DFT results

compound  space group  case  method  ΔE_f [eV per atom]  observed
tetragonal LaTi2Rh2  #139  -  DFT-r2SCAN  -0.69  -
tetragonal Ti2Mn  #139  -  DFT-r2SCAN  -0.06  -
tetragonal Ca2MgHgS4  #121  -  DFT-r2SCAN  -1.51  -
tetragonal Fe3Ir4  #139  -  DFT-r2SCAN  -0.04  -
triclinic diarsenic tetraiodide  #2  -  r2SCAN+rVV10  -0.16  -
rock-salt TaC  Fm-3m  -  DFT-r2SCAN  -0.69  formation enthalpy = -143.1 kJ/mol (cubic, 298 K)
orthorhombic Ba2SeO5  #62  -  DFT-r2SCAN  -2.06  -
NaCl-type strontium oxide  -  -  SCAN  -2.99  formation enthalpy = -592 kJ/mol (NaCl type, 298 K)
rhombohedral LiScSe2  #166  -  DFT-r2SCAN  -1.83  -
LaBi3Te6  P21/m  -  r2SCAN+rVV10  -0.65  -
orthorhombic TlTaS3  #62  -  HSE06+D3  -0.89  -
triclinic RuSi4P4  #1  -  DFT-r2SCAN  -0.41  -
Fe2Ni3  C2/m  -  DFT-r2SCAN  -0.07  -
orthorhombic Al2Se2S  #44  -  DFT-r2SCAN  -1.08  -
rhombohedral magnesium hafnate  #161  -  DFT-r2SCAN  -3.47  -
Mg2PN3  Cmc21  -  r2SCAN+rVV10  -1.18  -
hexagonal Nb2Fe3Si  #194  -  DFT-r2SCAN  -0.35  -
orthorhombic TaCuAl  #38  -  DFT-r2SCAN  -0.29  -
Bi2CoFeO6  P4mm  -  DFT-HSE06  -1.31  -
tetragonal NaCuO  #139  -  DFT-r2SCAN  -1.10  -
tetragonal MgAl2GeN4  #121  -  DFT-HSE06  -1.03  -
Ca3SiBr2  Immm  -  r2SCAN+rVV10  -1.42  -
triclinic SrCaAl2Si2N6  #1  -  DFT-r2SCAN  -1.49  -
tetragonal LaRu2Si2  #139  non-spin-polarized  DFT-r2SCAN  -0.94  -
hexagonal Sr2NiCu  #194  -  rev-vdW-DF2  -0.12  -
orthorhombic Y3Ag  #62  -  DFT-r2SCAN  -0.13  -
orthorhombic Ca3AlAs3  #62  -  DFT-r2SCAN  -1.27  -
orthorhombic Rb2SiP2  #72  -  LAK  -0.61  -
tetragonal PrCo2B2  #139  -  DFT-r2SCAN  -0.44  -
MoPt2-type VPt2  -  -  DFT-r2SCAN  -0.61  formation enthalpy = -111.6 kJ/mol (direct synthesis calorimetry at 1473 K)
rock-salt LaS  Fm-3m  -  DFT-r2SCAN  -2.42  formation enthalpy = -455 kJ/mol (298 K, thermochemical tables)
orthorhombic SiSe2  Ibam  -  rev-vdW-DF2  -0.37  formation enthalpy = -180 kJ/mol (298 K, thermochemical tables)